First-principles data

Crystal & Space group & System & Functional & Remark & Result & experimental value \\
\hline
NbWMoSi$_{6}$ & Imm2 & at 8 gigapascals & PBE & - & computed band gap 0.00 eV & - \\
Ni5Ge3 & C2/c & -2% biaxial strain in the (100) plane & PBEsol & - & density of states within about 0.4 eV of the Fermi level 0.517 states/eV per atom; energy relative to the unstrained cell 9.038 meV/atom; mean in-plane stress, positive in tension -5.974 GPa & - \\
ordered CoGe$_{0.25}$Si$_{0.75}$ & R3 & ε$_{biax}$ = +1% in the (0001) plane & GFN1-xTB (tight binding) & - & volume 11.7 Å³ per atom & - \\
W$_{2}$Mo$_{5}$ & C2/m & uniaxial strain ∥ [001]: -1.5% & PBEsol & - & longest distance from Mo to its first shell of neighbours 2.737 Å; mean transverse strain 0.483 % & - \\
Sn$_{4}$CuAu$_{3}$ & P$\bar{3}$m1 & - & PET-OMat-S (machine-learned potential) & - & volume 22.7 Å³ per atom & - \\
PdNi$_{2}$ & P$\bar{3}$m1 & - & EAM (force field) & - & elastic constant C44 47.00 GPa; Poisson's ratio (Hill average) 0.336; longitudinal speed of sound in a polycrystal 4.660 km/s; transverse speed of sound in a polycrystal 2.318 km/s; elastic Debye temperature 333.9 K & - \\
CuGa$_{5}$Se$_{8}$ & P$\bar{4}$2m & - & r2SCAN & doubtful: it includes the strain energy of another functional's geometry & formation energy -0.66 eV per atom & - \\
Nb$_{2}$MnFe & P4/mmm & - & MACE-MPA-0 (machine-learned potential) & - & lowest optical phonon at the zone centre (negative if imaginary) 116.1 cm⁻¹ & - \\
Ti2MoN3 & Immm & - & SevenNet-l3i5 (machine-learned potential) & without LO-TO splitting & highest zone-center phonon 497 cm⁻¹ & - \\
CsSbP$_{2}$O$_{8}$ & P$\bar{3}$ & uniaxial strain ∥ [0001]: -1.6% & PBEsol & - & static dielectric constant 7.1 & - \\
In$_{4}$GaYN$_{6}$ & Cm & - & r2SCAN & - & electron effective mass 0.13 electron masses & - \\
ordered Ba$_{0.5}$Sr$_{0.5}$RuO$_{3}$ & Amm2 & - & r2SCAN & - & density of states within about 0.2 eV of the Fermi level 0.597 states/eV per atom & - \\
Ga$_{3}$Al$_{3}$As$_{5}$Sb & P3m1 & ε$_{biax}$ = -3% in the (10$\bar{1}$0) plane & PBE & - & volume 23.7 Å³ per atom & - \\
Ba2Mn2Sb2O & P63/mmc & +2% biaxial strain in the (0001) plane, other dimensions held & PBEsol & doubtful & density of states within about 0.4 eV of the Fermi level 0.449 states/eV per atom & - \\
VCrN2 & Pmm2 & - & PBE & - & formation energy -0.85 eV per atom & - \\
calcite-type NaNO$_{3}$ & - & ε$_{biax}$ = -0.75% in the (11$\bar{2}$0) plane & PET-OMAD-S (machine-learned potential) & - & energy relative to the unstrained cell 0.247 meV/atom; mean in-plane stress, positive in tension -0.423 GPa & - \\
L12 Fe$_{3}$Pt & - & ε$_{biax}$ = +1% in the (001) plane & EAM (force field) & without LO-TO splitting & highest zone-center phonon 267 cm⁻¹ & - \\
ThFe$_{2}$ & Fd$\bar{3}$m & at 3 gigapascals & r2SCAN+rVV10 & - & volume 16.7 Å³ per atom & ThFe2 (I4/mmm) at ambient pressure: volume = 26.69 Å³/atom (diffraction) \\
TaW$_{3}$Si$_{8}$ & Pmmm & ε$_{biax}$ = +2% in the (001) plane & PBE & - & volume 14.4 Å³ per atom & - \\
ordered Cd$_{0.75}$Mg$_{0.25}$S$_{0.75}$Se$_{0.25}$ & P3m1 & - & PBEsol & - & volume 24.9 Å³ per atom & - \\
La$_{3}$Y$_{3}$TaNbS$_{14}$ & P1 & - & PBE & doubtful & electron effective mass 1.36 electron masses & - \\
In2ScAlN4 & P3m1 & - & PBE & without LO-TO splitting & highest zone-center phonon 719 cm⁻¹ & - \\
ordered Ga$_{0.5}$Al$_{0.5}$N & R3m & uniaxial strain ∥ [11$\bar{2}$0]: -0.75% & PBEsol & without LO-TO splitting & highest zone-center phonon 709 cm⁻¹ & - \\
α-Sn & - & - & LDA & - & density of states within about 0.2 eV of the Fermi level 0.068 states/eV per atom; shear modulus (Hill average) 22.94 GPa; Young's modulus (Hill average) 58.79 GPa; elastic constant C11 66.29 GPa; elastic constant C12 34.12 GPa; elastic constant C44 29.10 GPa & C11 = 69 GPa (gray tin, 300 K), C12 = 33 GPa (inelastic neutron scattering data), C44 = 36.2 GPa (gray tin, 300 K); Sn (I41/amd): shear modulus = 18.4 GPa (cast); Sn (body-centred tetragonal, I41/amd): Young's modulus = 55 GPa \\